Simulation summary

| Crystal | Symmetry | System | Method | Result | experiment |
|---|---|---|---|---|---|
| Cu3Ti2Nb2O12 | Pn-3 | - | r²SCAN+U with the gap of HSE06, with independent particles | film's extinction coefficient k at 193 nm 1.69; film's refractive index n at 193 nm 1.99 | - |
| orthorhombic Pd3S | Cmcm, orthorhombic | - | anisotropic Eliashberg theory in r²SCAN | superconducting temperature by anisotropic Eliashberg theory in r2SCAN, with any correction for spin-orbit coupling 0.0 K | - |
| orthorhombic Mn3Bi | Cmcm, orthorhombic | double counting: fixed, bands: r2scan, kelvin: 600 | r²SCAN+DMFT at 600 K with a fixed double counting, paramagnetic, with an assumed rate for phonons | resistivity at 600 K by DMFT 200 μΩ cm; paramagnet's Seebeck coefficient at 600 K by DMFT 0.0 μV/K | - |
| cubic Ba6Sr2Pd | Fm-3m, cubic | - | r²SCAN+rVV10 | formation energy -0.14 eV per atom | - |
| LaCr3O6 | Pnma | - | r²SCAN+U | formation energy -2.73 eV per atom | - |
| tetragonal MgAs2P2 | P41212, tetragonal | - | hybrid DFT (HSE06) | calculated band gap 1.92 eV | - |
| pyrochlore WO3 | - | - | r²SCAN+U | magnetic moment 0.00 μB per atom | - |
| orthorhombic Ag3Ru4Te8Cl3 | Pmn21, orthorhombic | gap: HSE06, wavelength: 365, period: 100, width: 30, height: 150 | r²SCAN with the gap of HSE06, with independent particles | film's refractive index n at 365 nm 3.62; film's extinction coefficient k at 365 nm 2.12 | - |
| orthorhombic Li5Sr2Mg2O2F9 | Cmcm, orthorhombic | - | DFT (r2SCAN) | formation energy -3.42 eV per atom | - |
| Y2N | R-3m | (10-14) surface | r²SCAN+rVV10 | work function 2.73 eV | - |
| tetragonal ordered Ba0.5Sr0.5TiO3 | P4/mmm, tetragonal | - | DFT (r2SCAN) | volume 12.3 Å³ per atom | - |
| (01-12) rhombohedral Rb3Mo2N5 surface | R-3c, rhombohedral | - | DFT (r2SCAN) | ionization energy 3.35 eV | - |
| monoclinic C20H56Br | Pm, monoclinic | wavelength: 633, thickness: 10 | r²SCAN, from the optical spectrum | plasma energy of the free electrons 1.89 eV | - |
| Zn2AsP | Pca21 | temperature: 600, bands: hse06, carriers: electrons, doping: 19 | AMSET without the carriers' screening of phonons (r²SCAN's bands fitted to HSE06's, with spin-orbit coupling) | mobility of electrons at 600 K by AMSET 139 cm²/(V s); mobility of electrons at 600 K by AMSET along the second-best axis 140 cm²/(V s); share of polar phonons in the pure crystal's scattering of electrons at 600 K 95 %; rate at which polar phonons scatter electrons in the pure crystal at 600 K 44.3 per ps; mobility with 10¹⁹ electrons per cm³ at 600 K by AMSET 117 cm²/(V s); conductivity with 10¹⁹ electrons per cm³ at 600 K by AMSET 187 S/cm | - |
| rhombohedral TmZrPtAgSn2 | R3m, rhombohedral | - | r²SCAN+rVV10 | formation energy -0.84 eV per atom | - |
| TiAgIn | F-43m | - | hybrid DFT (HSE06) | calculated least direct gap 0.62 eV | - |
| monoclinic CsInWO4BrCl | C2/m, monoclinic | - | hybrid DFT (HSE06) | magnetic moment 0.00 μB per atom | - |
| (102) tetragonal FeNiBe2 surface | P4/mmm, tetragonal | - | DFT (r2SCAN) | surface energy 2.59 J/m² | - |
| monoclinic Nb2SiTe4 | P21/c, monoclinic | - | hybrid DFT (HSE06) | calculated band gap 0.38 eV | Nb2SiTe4 (monoclinic layered, P21/c): band gap 0.3 eV (single crystal, 77 K, ARPES) |
| Rh3IrS6 | P-1 | temperature: 300 | derived from AMSET without the carriers' screening of phonons (r²SCAN's bands fitted to HSE06's, with spin-orbit coupling), and from the phonons' Boltzmann equation (r²SCAN+rVV10) | peak figure of merit with holes at 900 K for the lattice scaled from 300 K 0.49 | - |
| rhombohedral Ti3ON | R-3, rhombohedral | - | DFT (r2SCAN) | formation energy -1.95 eV per atom | - |
| cubic MgRh2S4 | Fd-3m, cubic | - | DFT (r2SCAN) | magnetic moment 0.00 μB per atom | - |
| Mg3FeO4 | Pm-3m | - | r²SCAN+U | volume 9.6 Å³ per atom | - |
| monoclinic Bi2FeAlO6 | P21, monoclinic | - | DFT (r2SCAN) | largest atomic moment 3.69 μB; magnetisation 0.00 T; lead of parallel spins over the best other order -29 meV per magnetic atom | - |
| Rb2Sn2O3 | I213 | - | DFT (r2SCAN) | volume 23.2 Å³ per atom | Rb2Sn2O3 (R-3m): volume 23.07 Å³/atom (diffraction) |
| orthorhombic CsMgZnBiSe | C2221, orthorhombic | - | DFT (r2SCAN) | formation energy -0.80 eV per atom | - |
| BaCa2PN | P63/mmc | - | DFT (r2SCAN) | density 3.69 g/cm³; energy above competing phases 69 meV/atom; cohesive energy 3.96 eV/atom | - |
| rhombohedral Cs4BaSr3Sb3AsO12 | R3, rhombohedral | - | DFT (r2SCAN) | magnetic moment 0.00 μB per atom | - |
| monoclinic BaNbF7 | P21/m, monoclinic | gap: HSE06, wavelength: 589, thickness: 500 | r²SCAN+rVV10 with independent particles and HSE06's gap, at 589 nm | refractive index at 589 nm, if that lies below the direct gap 1.62; birefringence at 589 nm, if that lies below the direct gap 0.015 | - |
| orthorhombic AlNOF4 | Pmmn, orthorhombic | - | r²SCAN+rVV10 | calculated band gap 2.93 eV | - |
| tetragonal Tl4WO5 | I4, tetragonal | - | r²SCAN+rVV10 | volume 17.7 Å³ per atom | - |
| tetragonal MnGa2SnN4 | I-42m, tetragonal | - | hybrid DFT (HSE06) | formation energy -0.28 eV per atom | - |